Calculated properties

With r2SCAN meta-GGA, we obtain for the (100) surface of Au2Ag2SnBi (space group I4mm) (4.1 Å film) a surface energy of 0.7 J/m².

Calculations on Mn substituting for Cr in CrTaC2 (space group R-3m) (25% Mn) with PBEsol+SOC yield a density of states within about 0.4 eV of the Fermi level of 0.514 states/eV per atom, a net spin moment of the cell of 6.578 μB, a largest spin moment on one atom of 2.001 μB and a largest orbital moment on one atom, in size of 0.017 μB.

With HSE06 hybrid DFT, we obtain for Nb substituting for Al in rhombohedral LaAlO3 (space group R-3c) (1 in 8) a calculated widest gap near the Fermi level of 3.630 eV, a calculated gap between filled and empty levels of 1.460 eV, a net spin moment of the cell of 2 μB and a largest spin moment on one atom of 1.339 μB. Experiment gives undoped LaAlO3 (R-3c) a band gap of 5.6 eV (single crystal, optical measurement).

With r2SCAN meta-GGA, we obtain for the (001) Sc3Ag2Ga4 surface (space group C2/m, monoclinic) (slab thickness = 21.8 Å) a work function of 4.1 eV.

With SevenNet-l3i5+D3(BJ) (machine-learned potential), we obtain for LiNbO3-type ZnGeO3 (space group R3c) a volume of 10 Å³ per atom.

Calculations on the (100) WMo10 surface (space group C2/m, monoclinic) (slab thickness = 14.3 Å) with HSE06 hybrid DFT (remark: doubtful: it includes the strain energy of another functional's geometry) yield a surface energy of 3.5 J/m².

With r2SCAN meta-GGA, we obtain for SrY4Se5 (space group C2/m, monoclinic) a density of states within about 0.2 eV of the Fermi level of 0.396 states/eV per atom.

With r2SCAN meta-GGA, we obtain for ordered Sc0.4In0.2Ga0.4N (space group C2/m, monoclinic) a volume of 11 Å³ per atom.

Calculations on Ti3Pt (space group Pm-3n) with SOGGA yield a density of states within about 0.4 eV of the Fermi level of 1.209 states/eV per atom.

With vdW-DF2, we obtain for the (10-10) Y3RuAl3Sn2 surface (space group P-62m, hexagonal) (slab thickness = 12.4 Å) (remark: doubtful: it includes the strain energy of another functional's geometry) a surface energy of 0.9 J/m².

With r2SCAN meta-GGA, we obtain for the point defect Se_{Br} (site 2 of 5) in CsHf2Br9 (space group P2/c, monoclinic) (1-in-36 replacement) a net spin moment of the cell of 1 μB and a largest spin moment on one atom of 0.589 μB.

Calculations on the point defect Cl_{S} (site 1 of 8) in Hf2ZrNbS8 (space group P3m1, trigonal) (1-in-32 replacement) with MACE-MPA-0 (machine-learned potential) (remark: doubtful: it includes the strain energy of another functional's geometry) yield a substitution energy of -0.4 eV.

With DFT (PBEsol), we obtain for the (010) surface of MnPt6Zn5 (space group Cmmm) (6.0 Å film) (remark: not the ground state) a net magnetic moment of 0.4 μB per atom.

Calculations on the (100) ordered W0.75Mo0.25C surface (space group Imm2, orthorhombic) (slab thickness = 7.2 Å) with r2SCAN meta-GGA yield a surface energy of 3.9 J/m².

Calculations on Ta8SbS15 (space group P3m1, trigonal) with HSE06+D3(BJ) yield a density of states within about 0.4 eV of the Fermi level of 0.454 states/eV per atom.

With HSE06 hybrid DFT, we obtain for the (010) AgZnGaTe3 surface (space group Cm, monoclinic) (slab thickness = 10.8 Å) an ionization potential of 5.6 eV.

With HSE06 hybrid DFT, we obtain for the point defect Ba_{Y} in thortveitite-type yttrium disilicate (1-in-6 replacement) a calculated widest gap near the Fermi level of 5.898 eV, a calculated gap between filled and empty levels of 0.352 eV, a net spin moment of the cell of 1 μB and a largest spin moment on one atom of 0.281 μB.

Calculations on the (110) FePt5Zn4 surface (space group P4/mmm, tetragonal) (slab thickness = 7.9 Å) with r2SCAN meta-GGA yield a mean distance to the nearest neighbour of 2.609 Å, a distance between the film's outermost nuclei of 6.297 Å and a shortest distance between two atoms of 2.571 Å.

Calculations on Mn substituting for Fe in FeAsO4 (space group C2) (1 in 4) with DFT (PBEsol) yield a substitution energy of -0.6 eV.

With r2SCAN meta-GGA, we obtain for Ga substituting for Cu in Sr2CuO3 (space group Immm) (1 in 5) a lattice constant a of 3.494 Å, a lattice constant b of 3.979 Å, a lattice constant c of 12.64 Å, a mean distance from the doped site to its 4 nearest neighbours of 1.907 Å and a change in volume per atom of 1.267 %.

With HSEsol, we obtain for the (110) La2PdNiCu surface (space group P21/m, monoclinic) (slab thickness = 14.1 Å) a calculated band gap of 0.0 eV.

With SOGGA, we obtain for FrAgSnCl6 (space group P312, trigonal) (remark: doubtful) a hole mass (harmonic mean over directions) of 6.197 m_e.

Calculations on InGa5AlSb7 (space group Cm, monoclinic) with HSE06 hybrid DFT yield a calculated widest gap near the Fermi level of 0.779 eV and a calculated gap between filled and empty levels of 0.779 eV.

Calculations on the (11-20) MgLuAlO4 surface (space group R3m, rhombohedral) (slab thickness = 8.4 Å) with HISS yield a calculated smallest direct gap of 5.625 eV.

Calculations on the point defect B_{S} in Zr2PdS4 (space group I41/amd, tetragonal) (1-in-16 replacement) with r2SCAN meta-GGA yield a substitution energy of 4.6 eV.

Calculations on the point defect C_{N} (next to 3 Hf and 3 Sc) in Sc2HfN3 (space group P-3m1, trigonal) (1-in-12 replacement) with DFT (PBEsol) yield a substitution energy of 2.3 eV.

With HISS, we obtain for the (110) TiRuRhIn surface (space group F-43m, cubic) (slab thickness = 4.4 Å) a density of states within about 0.2 eV of the Fermi level of 0.309 states/eV per atom.

With PBEsol+DMFT, we obtain for the (110) Nb2CrRu surface (space group P4/mmm, tetragonal) (slab thickness = 8.7 Å) a largest lasting moment of a d shell in the paramagnet of 0.927 μB, a largest instantaneous moment of a d shell of 2.233 μB and a mass enhancement of the quasiparticles of 1.377.

With PBEsol+DMFT, we obtain for HfVS4 (space group P-3m1) a largest lasting moment of a d shell in the paramagnet of 0.872 μB and a largest instantaneous moment of a d shell of 1.905 μB.

Calculations on ordered LaGa0.5Al0.5Si2 (space group Amm2, orthorhombic) with HSE06 hybrid DFT yield a volume of 20 Å³ per atom.

With optPBE-vdW, we obtain for the (110) Ni3AuZn2 surface (space group P4/mmm, tetragonal) (slab thickness = 7.9 Å) a work function of 5.0 eV.

With r2SCAN+SOC, we obtain for the point defect V_{Pt}^× (site 3 of 4) in Ti2Pt9In (space group P4/mmm, tetragonal) (24-atom host supercell) a density of states within about 0.4 eV of the Fermi level of 0.436 states/eV per atom.